First-principles data

formula & symmetry & system & method & remark & result & experimental value \\
\hline
GeZnO2 & R-3m & - & SCAN & doubtful: it includes the strain energy of another functional's geometry & E_f -1.00 eV atom⁻¹ & - \\
B2 LaHg & - & - & DFT (PBE) & - & a 3.918 Å; ρ_calc 9.370 g cm⁻³; mean nearest-neighbour (NN) spacing 3.393 Å & a = 3.837 Å \\
NaBi3 & No. 221 & - & r2SCAN meta-GGA & - & cell volume per atom 30.0 Å³/atom & - \\
Heusler Rh2MnSn & No. 225 & - & TPSS & - & calculated band gap 0.00 eV & - \\
Cd2ZnS3 & No. 156 & - & MACE-MPA-0 (machine-learned potential) & - & elastic constant C44 14.64 GPa; νH 0.350; isotropic aggregate VP 4.210 km s⁻¹; aggregate shear-wave velocity VS 2.022 km s⁻¹; elastic-constant Debye temperature TD 234.0 K & - \\
Au & Im-3m & - & DFT-LDA & doubtful & ρ_calc 19.56 g cm⁻³; mean nearest-neighbour (NN) spacing 2.790 Å; average Au-site bond length (8 nearest neighbors) 2.790 Å & Au (fcc, Fm-3m): density 19.28 g/cm³ (293 K, X-ray diffraction) \\
ordered Sn0.25Ge0.5Si0.25O2 & No. 44 & - & PW91 & - & conduction-band effective mass 0.25 m_e & - \\
MoCo2B4 & No. 71 & -3% [001] uniaxial strain & DFT (PBE) & - & a 3.046 Å; unit-cell parameter b 3.091 Å; lattice constant c 12.06 Å; ρ_calc 7.514 g cm⁻³; mean nearest-neighbour (NN) spacing 1.914 Å; shortest B nearest-neighbour distance 1.777 Å & MoCo2B4 (Immm): a = 3.013, b = 3.072, c = 12.524 Å (single crystal, 293 K, single-crystal X-ray diffraction, on the paper's own axes) \\
Ga3AlO6 & R3 & -2.4% uniaxial strain along [1-100] & DFT (PBEsol) & - & strain energy Es 5.594 meV/atom; longitudinal stress in uniaxial tension (+) or compression (−) -7.766 GPa & - \\
Mg3N2O8 & No. 14 & +2% [001] uniaxial strain & PET-OMAD-S (machine-learned potential) & - & cell volume per atom 10.6 Å³/atom & - \\
cubic PbTiO3 & No. 221 & at a pressure of 16 GPa & r2SCAN meta-GGA & - & calculated band gap 1.85 eV & - \\
Rb2TeCl3I3 & No. 160 & fixed Cs2TeCl3I3 cell & DFT-LDA & - & harmonic average of the effective mass of holes over crystal directions 1.002 m_e & - \\
4Hc-TaSe2 & No. 186 & - & r2SCAN+D3(BJ) & - & cell volume per atom 22.1 Å³/atom & volume 21.75 Å³/atom (diffraction) \\
ordered RbTa0.5Nb0.5O3 & No. 6 & - & r2SCAN meta-GGA & - & harmonic average of the effective mass of holes over crystal directions 1.661 m_e & - \\
In2Ga3AuSb6 & P3m1 & - & PBE+D3(BJ) & doubtful: it includes the strain energy of another functional's geometry & E_f 0.00 eV atom⁻¹ & - \\
PbTi2SnO6 & P4/mmm & at 6 GPa & r2SCAN meta-GGA & - & harmonic average of the effective mass of holes over crystal directions 0.412 m_e & - \\
Ba2YTaO6 & No. 123 & +2% [110] uniaxial strain & HSE06@PBE & - & calculated band gap 4.28 eV & unstrained Ba2YTaO6 (Fm-3m): band gap 4.6 eV (powder, diffuse reflectance) \\
WMoS4 & - & sheet & WC & - & calculated direct gap Eg,dir 1.817 eV & - \\
YScGaN3 & P3m1 & +2% uniaxial strain along [11-20] & DFT (PBE) & - & harmonic average of the effective mass of holes over crystal directions 0.635 m_e & - \\
SiO2 & No. 63 & biaxial ε∥ = +0.5%, (100) plane & DFT (PBEsol) & - & cell volume per atom 18.7 Å³/atom & unstrained SiO2 (P3221): volume 12.58 Å³/atom (298 K, diffraction) \\
Ga2S2Te & I41md & - & HSE06@PBE & - & calculated band gap 2.96 eV & - \\
NiCuAl2 & No. 10 & - & revPBE & doubtful: it includes the strain energy of another functional's geometry & E_f -0.25 eV atom⁻¹ & - \\
Ru11Mo & No. 25 & - & WC & - & density of states within about 0.4 eV of the Fermi energy 0.855 states/eV per atom & - \\
Ru2AsS & No. 25 & - & MACE-MPA-0 (machine-learned potential) & doubtful: it relaxed to a cell whose proportions differ from the given one's by over 8% & cell volume per atom 15.2 Å³/atom & - \\
Pd2AgCu & Fm-3m & - & DFT (PBE) & doubtful & density of states within about 0.2 eV of the Fermi energy 0.524 states/eV per atom & - \\
CuAlTe2 & No. 156 & - & DFT-LDA & - & frequency of the lowest Γ-point optical mode (negative values denote imaginary frequencies) 31.58 cm-1 & - \\
Cu6SeS5 & No. 156 & - & PET-OMat-S (machine-learned potential) & - & frequency of the lowest Γ-point optical mode (negative values denote imaginary frequencies) -28.63 cm-1 & - \\
TaSn2S5Se & P3m1 & - & PBE+D3(BJ) & - & cell volume per atom 21.6 Å³/atom & - \\
ordered GaAs0.8Sb0.2 & No. 8 & +3% [010] uniaxial strain & GFN1-xTB (tight binding) & - & cell volume per atom 25.3 Å³/atom & - \\
SrAu2As2 & No. 129 & - & DFT (PBE) & - & cell volume per atom 22.7 Å³/atom & - \\
FeCoO4 & - & sheet, +4% biaxial strain in its plane & DFT-LDA & - & mean nearest-neighbour (NN) spacing 1.857 Å; thickness d from the bottommost to the topmost atom 1.744 Å; shortest O nearest-neighbour distance 1.848 Å; d_max from O to its first coordination shell 1.872 Å & - \\
Cu3S4 & No. 227 & - & SCAN & - & density of states within about 0.4 eV of the Fermi energy 0.780 states/eV per atom & - \\